ordered Rb0.5Na0.5MgP (P4mm) | SG4 (remark: without LO-TO splitting) | highest zone-center phonon frequency: 349 cm⁻¹
rhombohedral Al4C3 (R-3m), +1% equibiaxial strain in (10-10) | r2SCAN meta-GGA (remark: without LO-TO splitting) | highest zone-center phonon frequency: 860 cm⁻¹ [experiment: unstrained Al4C3 (R-3m): highest zone-centre phonon 864.4 cm⁻¹ (powder, Raman)]
inverse perovskite Sc3InN, uniaxial strain ∥ [110]: -2.4% | HISS (remark: without LO-TO splitting) | highest zone-center phonon frequency: 515 cm⁻¹
LaNiAgGa (R3m), on the lattice of LaNiCuGa | SevenNet-0 (machine-learned potential) (remark: without LO-TO splitting) | highest zone-center phonon frequency: 225 cm⁻¹
Sn7Se5Te2 (R-3m) | r2SCAN meta-GGA (remark: without LO-TO splitting) | highest zone-center phonon frequency: 151 cm⁻¹
ordered Ga0.75Al0.25P0.75Sb0.25 (Cm) | GFN1-xTB (tight binding) (remark: without LO-TO splitting) | highest zone-center phonon frequency: 371 cm⁻¹
CaFe2S4 (I4/m) | HSE03 (remark: without LO-TO splitting) | highest zone-center phonon frequency: 391 cm⁻¹
AgTlTe (P4/nmm) | r2SCAN meta-GGA (remark: without LO-TO splitting) | highest zone-center phonon frequency: 107 cm⁻¹